DFT results

PET-OMAD-S (machine-learned potential) gives CaGa₂P₂ (space group #194) (P = 2 GPa) (remark: without LO-TO splitting) a top optical phonon of 316 cm-1.
PBE gives TiSi (space group Cmmm) (-1.6% biaxial strain in the (010) plane) (remark: without LO-TO splitting) a top optical phonon of 369 cm-1.
PBEsol gives CuInSe₂ (space group #156) (under biaxial strain of +2% in the (0001) plane) (remark: without LO-TO splitting) a top optical phonon of 220 cm-1. Experimentally, unstrained CuInSe2 (I-42d) has a highest zone-centre phonon of 212 cm⁻¹ (unpolarised far-infrared reflectivity).
PBE predicts that Hf₃PtS₈ (space group #166) (remark: without LO-TO splitting) has a top optical phonon of 329 cm-1.
EAM (force field) predicts that B11 TiAg (space group P4/nmm) (-1.5% uniaxial strain along [100]) (remark: without LO-TO splitting) has a top optical phonon of 257 cm-1.
SevenNet-l3i5 (machine-learned potential) gives Ca2ZrSnO6 (space group Amm2) (remark: without LO-TO splitting) a top optical phonon of 775 cm-1.
MACE-MPA-0 (machine-learned potential) gives Pb₂RuSnO₆ (space group #12) (remark: without LO-TO splitting) a top optical phonon of 602 cm-1.
GFN1-xTB (tight binding) predicts that TaWMo₂Se₈ (space group #25) (remark: without LO-TO splitting) has a top optical phonon of 298 cm-1.